Calculated properties

We ran r2SCAN+rVV10 on Pd4CuIn (C2/m) and found that its density of states N(E) averaged over approximately E<sub>F</sub> ± 0.2 eV is 0.381 states/eV per atom.
We ran BEEF-vdW on intermetallic TiAuZnAl (P2/m) and found that its volume per atom is 16 Å^3/atom.
When the (110) surface of Zr2VN2 (C2/m) (12.3 Å film) is calculated with DFT-r2SCAN, the vacuum work function is 2.9 eV.
We ran DFT-PBEsol on intermetallic W<sub>7</sub>Mo<sub>5</sub> (C2/m) and found that its density of states N(E) averaged over approximately E<sub>F</sub> ± 0.4 eV is 0.546 states/eV per atom, its G<sub>H</sub> is 145.8 GPa, its VRH-averaged elastic modulus E is 377.3 GPa, its Poisson's ratio ν<sub>H</sub> in the Hill approximation is 0.294, its polycrystalline P-wave velocity is 5.637 km/s and its S-wave velocity of the polycrystalline material is 3.043 km/s.
When a sheet of Pt<sub>2</sub>TaSSe<sub>5</sub> (Cm) (2 layers thick) is calculated with SG4, the density of states N(E) averaged over approximately E<sub>F</sub> ± 0.2 eV is 0.460 states/eV per atom.
We ran DFT-HSE06 on InSiO<sub>3</sub> (P-31m) and found that its median optical transition energy is 11.30 eV.
We ran DFT-r2SCAN on Al substituting for In (site 4 of 6) in In6GaAs2Sb5 (R3m) (4.17% Al) and found that its unit cell dimension a is 4.502 Å, its c lattice constant is 77.16 Å, its average bond length at the dopant site (4 nearest neighbors) is 2.679 Å and its relative change in volume per atom is -0.699 %.
We ran DFT (LDA) on a neutral tellurium vacancy (V<sub>Te</sub>) (site 1 of 4) in Ge<sub>3</sub>STe<sub>2</sub> (P1) (48-atom supercell) and found that its calculated HOMO-LUMO gap is 0.000 eV.
We ran SevenNet-0 (machine-learned potential) on a neutral selenium vacancy (V<sub>Se</sub>) (next to 3 Co and 1 Cu) in CuFeCo<sub>4</sub>Se<sub>8</sub> (copper iron cobalt selenide) (I-4m2) (supercell size: 28 atoms, reference: pure elements) (remark: not the ground state) and found that its E<sub>form</sub> is 1.6 eV.
We ran DFT-PBEsol on a bismuth dopant on a zirconium site (Bi<sub>Zr</sub>) in ZrF<sub>4</sub> (zirconium fluoride) (I4<sub>1</sub>/amd) (substitution level 1/8) and found that its net spin magnetic moment per cell is 1 Bohr magnetons and its largest local magnetic moment (spin contribution) is 0.182 Bohr magnetons.
When the GaTi<sub>2</sub>N MAX phase (10-10) surface (12.9 Å slab) is calculated with DFT-PBEsol, the vacuum work function is 3.9 eV.
We ran DFT-r2SCAN on the intermetallic VIr<sub>3</sub> (311) surface (Pm-3m) (6.9 Å slab) and found that its γ<sub>surf</sub> is 3.4 J/m².
We ran DFT-PBEsol on Ba<sub>5</sub>SbP<sub>2</sub> (Fmmm) and found that its density of states N(E) averaged over approximately E<sub>F</sub> ± 0.4 eV is 0.611 states/eV per atom.
When an iodine dopant on a selenium site (I<sub>Se</sub>) (next to 3 Mn and 1 Ti) in Mn<sub>2</sub>TiSe<sub>4</sub> (manganese titanium selenide) (P1) (substitution level 1/20) is calculated with DFT-HSE06 (remark: doubtful), the net spin magnetic moment per cell is 49 Bohr magnetons and the largest local magnetic moment (spin contribution) is 4.493 Bohr magnetons.
When the intermetallic CaZrIr<sub>2</sub> (110) surface (P4/mmm) (4.5 Å slab) is calculated with DFT-PBEsol, the γ<sub>surf</sub> is 1.5 J/m².
We ran SevenNet-0 (machine-learned potential) on Co6LiZnGa4 (I4/mmm) and found that its G<sub>H</sub> is 47.68 GPa, its VRH-averaged elastic modulus E is 130.2 GPa, its maximum zone-centre phonon frequency ω<sub>max</sub> of the modelled cell is 480.7 cm^-1, its Poisson's ratio ν<sub>H</sub> in the Hill approximation is 0.365, its polycrystalline P-wave velocity is 5.221 km/s and its S-wave velocity of the polycrystalline material is 2.406 km/s.
When intermetallic LuPtAl (Pnma) is calculated with rMS-RPBEl (remark: doubtful: it includes the strain energy of another functional's geometry), the formation enthalpy is -1.2 eV per atom.
We ran DFT-r2SCAN on a zinc dopant on a silicon site (Zn<sub>Si</sub>) in SrSiO<sub>3</sub> (Pm-3m) (substitution level 1/8) (remark: doubtful: the moment doesn't fit the electron count, so bands are partly filled on this k-mesh) and found that its net spin magnetic moment per cell is 0.666 Bohr magnetons and its largest local magnetic moment (spin contribution) is 0.037 Bohr magnetons.
We ran DFT-HSE06 on a (010) slab of Rb<sub>3</sub>LuF<sub>6</sub> (rubidium lutetium fluoride) (C2/m) (13.1 Å slab) and found that its mean nearest-neighbour distance is 2.319 Å, its film thickness measured between the outermost atomic centers is 12.16 Å and its shortest interatomic distance d<sub>min</sub> is 2.083 Å.
We ran DFT-r2SCAN on a (110) slab of Sc<sub>2</sub>CuS (scandium copper sulfide) (Cmcm) (10.5 Å slab) and found that its vacuum work function is 3.0 eV.
We ran HISS on an iridium dopant on a cobalt site (Ir<sub>Co</sub>) (site 2 of 8) in intermetallic Co<sub>4</sub>Pd<sub>3</sub> (P3m1) (doped with 12.5% iridium) (remark: doubtful: the cells may be in different spin or electronic states, so their differences needn't come from the stated change) and found that its density of states N(E) averaged over approximately E<sub>F</sub> ± 0.4 eV is 0.377 states/eV per atom, its spin polarization ratio near the Fermi energy is -43.63 %, its net spin magnetic moment per cell is 16.69 Bohr magnetons and its largest local magnetic moment (spin contribution) is 2.328 Bohr magnetons.
When a gold dopant on a silver site (Au<sub>Ag</sub>) in intermetallic HfZrAg (P4/nmm) (substitution level 1/8) is calculated with DFT-HSE06, the density of states N(E) averaged over approximately E<sub>F</sub> ± 0.4 eV is 0.748 states/eV per atom.
When MnCoGe (P63/mmc) is calculated with DFT-r2SCAN, the density of states N(E) averaged over approximately E<sub>F</sub> ± 0.2 eV is 0.387 states/eV per atom, the spin polarization ratio near the Fermi energy is -1.25 % and the largest local magnetic moment (spin contribution) is 3.663 Bohr magnetons. Measurements on MnCoGe (P63/mmc) find an ordered moment of 2.4 μB (hexagonal Ni2In-type, for Mn, NMR).
We ran PET-OMat-S (machine-learned potential) on a silver dopant on a magnesium site (Ag<sub>Mg</sub>) in intermetallic SrMg<sub>2</sub>Cu<sub>2</sub>Sn<sub>2</sub> (R-3m) (substitution level 1/8) and found that its ΔE<sub>sub</sub> is 0.2 eV.